Calculated properties

PET-OMAD-S (machine-learned potential) gives Ga2AlP3 (C222, orthorhombic) ((010) in-plane biaxial strain of -3%) a mean atomic volume of 20 A^3/atom.
CHGNet 0.3.0 (machine-learned potential) gives HfZrMo4 (F-43m, cubic) (uniaxial [001] strain of -1%) a mean atomic volume of 18 A^3/atom.
r2SCAN meta-GGA predicts that HfZrO4 (P21/c) has a mean atomic volume of 13 A^3/atom.
DFT (PBEsol) gives K2TaNbO6 (Pmm2, orthorhombic) a mean atomic volume of 13 A^3/atom.
MACE-MPA-0 (machine-learned potential) gives monoclinic ZrO2 (P21/c) a mean atomic volume of 12 A^3/atom. Experimentally, ZrO2 (P21/c) has a volume of 11.70 Å³/atom (diffraction).
DFT (PBE) predicts that TiNbAl6 (Cmmm, orthorhombic) has a mean atomic volume of 16 A^3/atom.
DFT (PBE) predicts that hexagonal HfB2 has a mean atomic volume of 10 A^3/atom. Experiment gives it a volume of 9.90 Å³/atom (diffraction).
DFT-LDA gives CuAlCr2Te6 (R3, rhombohedral) a mean atomic volume of 23 A^3/atom.
SevenNet-0 (machine-learned potential) predicts that PtPdGeSi (Pmc21, orthorhombic) has a mean atomic volume of 16 A^3/atom.
DFT (PBE) predicts that cubic PbTiO3 has a mean atomic volume of 12 A^3/atom. In experiments on PbTiO3 (P4mm), the volume is 12.62 Å³/atom (298 K, diffraction).
r2SCAN+D4 predicts that Ga2PN (P-4m2) has a mean atomic volume of 15 A^3/atom.
DFT (PBE) gives TiO2 (P42/nmc, tetragonal) a mean atomic volume of 10 A^3/atom. In experiments on TiO2 (P42/mnm), the volume is 10.39 Å³/atom (diffraction).
PET-MAD-S 1.6 (machine-learned potential) gives Nb2WGe6 (C222, orthorhombic) a mean atomic volume of 16 A^3/atom.
DFT (PBEsol) gives Y2ZnSe4 (Fd-3m, cubic) a mean atomic volume of 26 A^3/atom.
GFN1-xTB (tight binding) predicts that In5AlN6 (P31m) has a mean atomic volume of 16 A^3/atom.
DFT (PBEsol) gives ScCu2AlO4 (C2/m) (+1% biaxial strain in the (001) plane) a mean atomic volume of 11 A^3/atom.